DFT results

compound	space group	system	expt.	functional	remark	result
AuCuSb₂	P3̄m1, #164	-	-	MS2	-	electronic density of states near the Fermi level (within about 0.2 eV) 0.434 states/eV per atom; avg. Fermi velocity v_F 8.043 10⁵ m/s
SrHfZn2	P4/mmm	+2% uniaxial strain along [001]	-	PBEsol	-	electronic density of states near the Fermi level (within about 0.2 eV) 0.586 states/eV per atom; energy relative to the unstrained structure 0.825 meV per atom; uniaxial stress σ (positive in tension) 1.150 GPa
FeTe	-	nanosheet	-	PBEsol	doubtful	electronic density of states near the Fermi level (within about 0.2 eV) 0.442 states/eV per atom; spin polarisation in the vicinity of the Fermi level -29.56 %
Fe2Rh3In	P-3m1	+1% biaxial strain in the (11-20) plane	-	r2SCAN	-	electronic density of states near the Fermi level (within about 0.2 eV) 0.760 states/eV per atom; spin polarisation in the vicinity of the Fermi level -66.98 %; largest atomic spin magnetic moment 3.345 μ_B
Sn2VSe6	-	sheet	-	BLYP	-	electronic density of states near the Fermi level (within about 0.2 eV) 0.487 states/eV per atom; spin polarisation in the vicinity of the Fermi level 50.85 %; largest atomic spin magnetic moment 1.049 μ_B
Pb₂TiNbO₆	P4/mmm, #123	-	-	r2SCAN+rVV10	-	electronic density of states near the Fermi level (within about 0.2 eV) 0.229 states/eV per atom; spin polarisation in the vicinity of the Fermi level 20.23 %; largest atomic spin magnetic moment 0.390 μ_B
LaZn₅	P6/mmm, #191	-	-	LDA	-	electronic density of states near the Fermi level (within about 0.2 eV) 0.407 states/eV per atom
InAlNSb	R3m	+4.5% shear strain between [0001] and [1-100]	-	PBE	-	electronic density of states near the Fermi level (within about 0.2 eV) 0.246 states/eV per atom; energy relative to the unstrained structure 3.041 meV per atom; τ_shear 0.966 GPa
In₂Al₂N₃Sb	P3m1, #156	P = 2 GPa	-	rev-vdW-DF2	-	electronic density of states near the Fermi level (within about 0.2 eV) 0.155 states/eV per atom
BiAlH₆	Fm3̄m, #225	-	-	PBE	-	electronic density of states near the Fermi level (within about 0.2 eV) 0.092 states/eV per atom
SiC	P6̄m2, #187	-	-	r2SCAN	-	electronic density of states near the Fermi level (within about 0.2 eV) 0.268 states/eV per atom; avg. Fermi velocity v_F 11.36 10⁵ m/s
NbWMo₂S₅Se₃	-	nanosheet, +1% in-plane biaxial strain	-	PBE	-	electronic density of states near the Fermi level (within about 0.2 eV) 0.315 states/eV per atom; energy relative to the unstrained structure 2.469 meV per atom; mean in-plane 2D stress (positive = tensile) 1.399 N/m
CuC₆	P6/mmm, #191	-	-	GFN1-xTB (tight binding)	-	electronic density of states near the Fermi level (within about 0.2 eV) 0.216 states/eV per atom
ordered W₀.₅Mo₀.₅S₃	-	nanosheet	-	PBE	-	electronic density of states near the Fermi level (within about 0.2 eV) 0.366 states/eV per atom
NiFe	R3̄m, #166	uniaxial [0001] strain of +1%	unstrained Fe0.5Ni0.5 (alloy, Fm-3m): ordered moment = 2.6 μB (for Fe, neutron diffraction and magnetometry)	PW91	-	electronic density of states near the Fermi level (within about 0.2 eV) 0.901 states/eV per atom; avg. Fermi velocity v_F 3.553 10⁵ m/s; spin polarisation in the vicinity of the Fermi level -44.43 %; largest atomic spin magnetic moment 2.406 μ_B
ScVH₂	Pmmm, #47	in the unit cell of ScNbH₂	-	LDA	-	electronic density of states near the Fermi level (within about 0.2 eV) 0.666 states/eV per atom
Pb₂FeNbO₆	P4/mmm, #123	-	PbFe0.5Nb0.5O3 (alloy, rhombohedral perovskite, R3): ordered moment = 0.8 μB (polycrystal, for Fe, 77 K, neutron diffraction)	PBEsol	-	electronic density of states near the Fermi level (within about 0.2 eV) 0.321 states/eV per atom; spin polarisation in the vicinity of the Fermi level -48.98 %; largest atomic spin magnetic moment 2.925 μ_B
PtNi₃GeSi₃	Pm, #6	-	-	PBE	-	electronic density of states near the Fermi level (within about 0.2 eV) 0.301 states/eV per atom
AlB2-type YB₂	-	-	-	WC	-	electronic density of states near the Fermi level (within about 0.2 eV) 0.328 states/eV per atom; avg. Fermi velocity v_F 6.007 10⁵ m/s
Re₂Co₄TlGa	R3̄m, #166	-	-	PBE	not the ground state	electronic density of states near the Fermi level (within about 0.2 eV) 0.964 states/eV per atom; spin polarisation in the vicinity of the Fermi level 10.95 %; largest atomic spin magnetic moment 1.169 μ_B
Cd3GeO4	Cm	-	-	r2SCAN	-	electronic density of states near the Fermi level (within about 0.2 eV) 0.154 states/eV per atom
RuCoPtSi₆	Imm2, #44	-	-	LAK	-	electronic density of states near the Fermi level (within about 0.2 eV) 0.170 states/eV per atom
CsHgBr₃	Pm3̄m, #221	P = 0.5 GPa	-	PBE+D3	-	electronic density of states near the Fermi level (within about 0.2 eV) 0.142 states/eV per atom
CSi₃	P3̄m1, #164	-	-	PBE	-	electronic density of states near the Fermi level (within about 0.2 eV) 0.172 states/eV per atom
D022 NbAl₃	-	P = 1.5 GPa	-	PBE	-	electronic density of states near the Fermi level (within about 0.2 eV) 0.135 states/eV per atom; polarization-averaged intraband plasma energy 1.633 eV; Drude ħω_p (ab-plane component) 1.587 eV; c-axis Drude plasma frequency 1.720 eV; orientationally averaged ρλ figure of merit 72.15 10⁻¹⁶ Ω m²; basal-plane ρλ 78.44 10⁻¹⁶ Ω m²
L12 Fe₃Pt	-	uniaxial [001] strain of +1%	unstrained Fe3Pt (Pm-3m): ordered moment = 2.7 μB (for Fe)	LDA	-	electronic density of states near the Fermi level (within about 0.2 eV) 1.376 states/eV per atom; spin polarisation in the vicinity of the Fermi level -12.27 %; largest atomic spin magnetic moment 2.384 μ_B
Mg2Pb	Fm-3m	-	-	SCAN	-	electronic density of states near the Fermi level (within about 0.2 eV) 0.066 states/eV per atom
Al2PBi	R3m	+1.5% biaxial strain in the (11-20) plane	-	AM05	-	electronic density of states near the Fermi level (within about 0.2 eV) 0.062 states/eV per atom
Fe₃PtNi₂	C2/m, #12	(001) in-plane biaxial strain of +3%	-	PBE	-	electronic density of states near the Fermi level (within about 0.2 eV) 0.652 states/eV per atom; spin polarisation in the vicinity of the Fermi level -49.75 %; largest atomic spin magnetic moment 2.786 μ_B; energy relative to the unstrained structure 17.04 meV per atom; mean biaxial stress (tension positive) 7.001 GPa
CuAl2-type Zr₂Ni	-	(001) in-plane biaxial strain of +1.6%	-	WC+SOC	-	electronic density of states near the Fermi level (within about 0.2 eV) 1.163 states/eV per atom
WTiS₂Se₂	P3m1, #156	-	-	rSCAN	doubtful	electronic density of states near the Fermi level (within about 0.2 eV) 0.142 states/eV per atom
Ti₆GaBSb	P6̄, #174	uniaxial [0001] strain of +1%	-	PBEsol	-	electronic density of states near the Fermi level (within about 0.2 eV) 0.695 states/eV per atom